{"compound": "Nb₂CuTl₃Se₁₂", "space_group": "P2₁/c", "method": "AM05", "remark": "it relaxed far from the starting structure", "formation energy [eV/atom]": -0.45}
{"compound": "spinel Cr₂HgS₄", "method": "r2SCAN+D4", "formation energy [eV/atom]": -0.89}
{"compound": "Sb2O5", "space_group": "C2/c", "method": "revPBE", "formation energy [eV/atom]": -1.02, "experimental value": "formation enthalpy -971.9 kJ/mol (298 K)"}
{"compound": "CaC2-type LuC₂", "method": "vdW-DF3-opt2", "formation energy [eV/atom]": -0.24, "experimental value": "formation enthalpy -117 kJ/mol, or -0.404 eV/atom (298 K)"}
{"compound": "TiAg₂Cs₂S₄", "space_group": "P4₂/mcm", "method": "HSE06+D3", "formation energy [eV/atom]": -1.15}
{"compound": "inverse Heusler CoFe₂Si", "space_group": "F4̄3m", "method": "LAK", "formation energy [eV/atom]": -0.14}
{"compound": "L21 GaVNi₂", "method": "vdW-DF2", "formation energy [eV/atom]": -0.16}
{"compound": "NbSe₃", "space_group": "P2₁/m", "method": "vdW-DF3-opt2", "formation energy [eV/atom]": -0.71}
{"compound": "tetragonal BiOCl", "method": "r2SCAN+D4", "formation energy [eV/atom]": -1.48, "experimental value": "formation enthalpy -366.9 kJ/mol (tetragonal, 298 K)"}
{"compound": "rutile CoF₂", "method": "r²SCAN", "formation energy [eV/atom]": -2.24, "experimental value": "formation enthalpy -671.5 kJ/mol (298.15 K)"}
{"compound": "cubic Laves phase Al₂Lu", "method": "RPBE", "formation energy [eV/atom]": -0.47}
{"compound": "InNaSe₂", "space_group": "R3̄m", "method": "GGA-PBE", "formation energy [eV/atom]": -0.80}
{"compound": "alpha-As2Te3", "space_group": "C2/m", "method": "optB88-vdW", "formation energy [eV/atom]": -0.01, "experimental value": "formation enthalpy -9 kcal/mol (298 K)"}
{"compound": "δ-SnCsI₃", "method": "LDA", "formation energy [eV/atom]": -0.95}
{"compound": "A15 V3Ir", "space_group": "Pm-3n", "method": "r2SCAN-L", "formation energy [eV/atom]": -0.51}
{"compound": "Cu₃Pt", "space_group": "Pm3̄m", "method": "r2SCAN-L", "formation energy [eV/atom]": -0.15, "experimental value": "formation enthalpy -43.2 kJ/mol"}
{"compound": "ZnYCsSe₃", "space_group": "Cmcm", "method": "HSEsol", "formation energy [eV/atom]": -1.63}
{"compound": "orthorhombic Ta₃N₅", "method": "vdW-DF3-opt2", "formation energy [eV/atom]": -1.21, "experimental value": "formation enthalpy -1.101 eV/atom (powder, high-temperature oxide melt drop solution calorimetry)"}
{"compound": "C40 VSi₂", "method": "PET-OMat (a learned potential that was trained on PBE), at its own relaxed structure and not DFT's", "formation energy [eV/atom]": -0.48, "experimental value": "formation enthalpy -125.52 kJ/mol (298 K)"}
{"compound": "InZr₂C MAX phase", "space_group": "P6₃/mmc", "method": "MS2", "formation energy [eV/atom]": -0.78}
{"compound": "alpha-ThC₂", "method": "BEEF-vdW, with its ensemble's spread", "formation energy [eV/atom]": -0.30, "experimental value": "formation enthalpy -0.404 eV/atom (α, monoclinic)"}
{"compound": "cubic ZrCaO₃", "space_group": "Pm3̄m", "method": "r2SCAN+D4", "formation energy [eV/atom]": -3.44, "experimental value": "ZrCaO3 (perovskite, Pnma): formation enthalpy -1766.9 kJ/mol, or -3.6625 eV/atom (298.15 K)"}
{"compound": "γ′-AlNi₃", "method": "PET-OMATPES (a learned potential that was trained on r2SCAN), at its own relaxed structure and not DFT's", "formation energy [eV/atom]": -0.42, "experimental value": "formation enthalpy -160 kJ/mol (give or take 0.017, at room temperature, by solution calorimetry)"}
{"compound": "CsBa2SnS4Cl", "space_group": "P21/c", "method": "vdW-DF2", "formation energy [eV/atom]": -1.76}
{"compound": "theta-Al₂Cu", "method": "BLYP", "formation energy [eV/atom]": -0.18, "experimental value": "formation enthalpy -9.75 kcal/mol (298 K)"}
{"compound": "double perovskite NbYSr₂O₆", "method": "r2SCAN+D3", "formation energy [eV/atom]": -3.43}
{"compound": "BiAgP₂Se₆", "space_group": "R3̄", "method": "BLYP", "remark": "it relaxed far from the starting structure", "formation energy [eV/atom]": -0.18}
{"compound": "In₅RhCe", "space_group": "P4/mmm", "method": "BLYP", "formation energy [eV/atom]": -0.40}
{"compound": "NiSc", "space_group": "Pm3̄m", "method": "HSE06+D3", "formation energy [eV/atom]": -0.53, "experimental value": "formation enthalpy -89.3 kJ/mol (give or take 0.024, by direct synthesis calorimetry)"}
{"compound": "VAgCs₂S₄", "space_group": "Fddd", "method": "rev-vdW-DF2", "formation energy [eV/atom]": -1.05}
{"compound": "Pb₂O₃", "space_group": "P2₁/c", "method": "r²SCAN", "formation energy [eV/atom]": -1.09, "experimental value": "formation enthalpy -491.7 kJ/mol (298 K)"}
{"compound": "Sr₂Si₅N₈", "space_group": "Pmn2₁", "method": "RPBE", "formation energy [eV/atom]": -0.99}